DFT results

Compound & Space group & experiment & Theory & Result \\
\hline
LaC$_4$ & C2/m & - & r²SCAN & net moment 0.00 μB/atom \\
RbZn2(BO3)Br2 & R32 & optical gap = 5.79 eV (UV absorption edge) & HSE06 & theoretical least direct gap 5.37 eV \\
D022 Mn$_3$Ge & - & ordered moment = 1.9 μB (D0_22, for Mn, 298 K, composition Mn3.4Ge, site II), saturation magnetisation = 0.09 T (D0_22, 298 K) & PBE & largest atomic moment 2.82 μB; magnetisation 0.23 T; size of the spin polarisation at Fermi level 63 %; lead of parallel spins over the best other order -99 meV per magnetic atom \\
Sr4FeO5 & Cmcm & - & r²SCAN+rVV10 & net moment 0.00 μB/atom \\
titanium(IV) oxide & Pnma & TiO2 (P42/mnm): volume = 10.41 Å³/atom (diffraction) & r²SCANh & volume 16.2 Å³/atom \\
Zn$_2$Rh$_4$CsP$_2$ & P4/mmm & - & r²SCAN & net moment 0.00 μB/atom \\
CsSc(SeO3)2 & P63mc & - & r²SCAN+rVV10 & net moment 0.00 μB/atom \\
MnFe$_2$Sb & Fm$\bar{3}$m & - & r²SCAN & density 8.45 g/cm³; cohesive energy 3.56 eV/atom \\
ReFeO$_4$ & I4$_1$md & - & r²SCAN+U & volume 10.8 Å³/atom \\
Cs2C7N10 & P1 & - & r²SCAN+rVV10 & volume 16.6 Å³/atom \\
Lu$_2$Sr$_3$O$_2$F$_8$ & C2/m & - & r²SCAN & energy of formation -4.16 eV/atom \\
CuNb$_5$P$_3$ & Amm2 & - & r²SCAN & density 7.60 g/cm³; energy above competing phases 157 meV/atom; states at Fermi level 0.55 per eV per atom \\
ThNaCsF$_6$ & Amm2 & - & HSE06 & energy of formation -3.61 eV/atom \\
SbOF$_3$ & I$\bar{4}$3m & - & r²SCAN+D4 & net moment 0.00 μB/atom \\
Cr$_2$Sr$_6$Li$_2$ON$_8$ & P$\bar{1}$ & - & HSE06 & theoretical least direct gap 2.79 eV \\
MoV$_2$O$_8$ & P1 & MoV2O8 (Cmm2): volume = 13.18 Å³/atom (diffraction) & r²SCAN+rVV10 & volume 12.9 Å³/atom \\